Calculated properties

DFT-LDA run on Ba3Sr2Nb4O15 [P3m1] (remark: doubtful: it includes the strain energy of another functional's geometry) finished: formation enthalpy = -3.3 eV per atom
PET-OMat-S (machine-learned potential) run on Ag2BrI [P4/mmm] finished: formation enthalpy = -0.4 eV per atom
HSE06 hybrid DFT run on FeCoIn [I4mm] (remark: doubtful: it includes the strain energy of another functional's geometry) finished: formation enthalpy = 0.0 eV per atom
MACE-MPA-0+D3(BJ) (machine-learned potential) run on HfPtSSe3 [Pm] finished: formation enthalpy = -0.8 eV per atom
DFT-LDA run on Li4Au3Sb [I4/mmm] finished: formation enthalpy = -0.6 eV per atom
r2SCAN meta-GGA run on Ni2CuIn4 [R-3m] finished: formation enthalpy = -0.1 eV per atom
HSE06 hybrid DFT run on CoC4N2H4Cl2 [Cmmm] (remark: doubtful: it includes the strain energy of another functional's geometry) finished: formation enthalpy = -0.3 eV per atom
r2SCAN meta-GGA run on tetragonal barium tungstate, initial structure: C2/c (remark: doubtful: a label or description may not fit the structure that was computed) finished: formation enthalpy = -2.9 eV per atom; vs observed: formation enthalpy -1634 kJ/mol (tetragonal)
r2SCAN meta-GGA run on CsTlAg2Br4 [I222] finished: formation enthalpy = -1.0 eV per atom
DFT-LDA run on zinc tungstate [C2/c] (remark: doubtful: it includes the strain energy of another functional's geometry) finished: formation enthalpy = -2.3 eV per atom; vs observed: ZnWO4 (P2/c): formation enthalpy -293 kcal/mol, or -2.12 eV/atom (298 K)
DFT (PBEsol) run on Nb2WGe2 [P4/mbm] finished: formation enthalpy = -0.3 eV per atom
DFT (PBEsol) run on AuAgCo2In2 [P3m1] finished: formation enthalpy = 0.1 eV per atom
PET-MAD-S 1.6 (machine-learned potential) run on La4ZnAg2In [R-3m] finished: formation enthalpy = -0.4 eV per atom
PET-OMat-S (machine-learned potential) run on MgHf2N [C2/m] finished: formation enthalpy = -0.9 eV per atom
MS2 run on Nb6C5N [P-31m] (remark: doubtful: it includes the strain energy of another functional's geometry) finished: formation enthalpy = -0.6 eV per atom
PET-OMat-S (machine-learned potential) run on TiSn2Te6 [R-3], R-3 site ordering, fraction of unlike pairs = 33% (remark: doubtful: it includes the strain energy of another functional's geometry) finished: formation enthalpy = -0.3 eV per atom
DFT (PBEsol) run on zinc hexafluorotitanate [Fm-3m] finished: formation enthalpy = -3.0 eV per atom
PET-OMat-S+D3(BJ) (machine-learned potential) run on Hf2SSe3 [P3m1] finished: formation enthalpy = -1.4 eV per atom
WC run on SbVO4 [I41/a] (remark: doubtful: it includes the strain energy of another functional's geometry) finished: formation enthalpy = -1.9 eV per atom
WC run on VRhTe [F-43m] finished: formation enthalpy = -0.2 eV per atom
r2SCAN meta-GGA run on PtNi [R-3m], FM ordering (remark: doubtful: it includes the strain energy of another functional's geometry) finished: formation enthalpy = -0.1 eV per atom; vs observed: PtNi (P4/mmm): formation enthalpy -19 kJ/mol, or -0.096 eV/atom (298 K, calorimetry)
HSE06 hybrid DFT run on TaSnTeS2Se [Cm] (remark: doubtful: it includes the strain energy of another functional's geometry) finished: formation enthalpy = -0.6 eV per atom
DFT (PBEsol) run on TaNbPd6 [P-6m2] finished: formation enthalpy = -0.5 eV per atom
r2SCAN-L run on TaNb2WTe8 [P-6m2] (remark: doubtful: it includes the strain energy of another functional's geometry) finished: formation enthalpy = -0.4 eV per atom
r2SCAN meta-GGA run on TaNbWRu3 [P4mm] finished: formation enthalpy = -0.1 eV per atom
PET-OMat-S (machine-learned potential) run on FeCoNi [Pnma] finished: formation enthalpy = 0.0 eV per atom
DFT-LDA run on TiS2O6 [P-3m1] finished: formation enthalpy = -2.1 eV per atom
DFT-LDA run on Sb5Ga3N4As4 [R3m] (remark: doubtful: it includes the strain energy of another functional's geometry) finished: formation enthalpy = 0.2 eV per atom
PET-OMat-S (machine-learned potential) run on Ba4Pd4Li3AuZn4 [R3m] finished: formation enthalpy = -0.5 eV per atom
DFT (PBEsol) run on IrAg7 [Fm-3m] finished: formation enthalpy = 0.2 eV per atom
DFT (PBEsol) run on Li2Ba2SbBi [P-6m2] finished: formation enthalpy = -0.9 eV per atom
MS0 run on Zr2PdMn3Al2 [P3m1], FM ordering (remark: doubtful: it includes the strain energy of another functional's geometry) finished: formation enthalpy = -0.3 eV per atom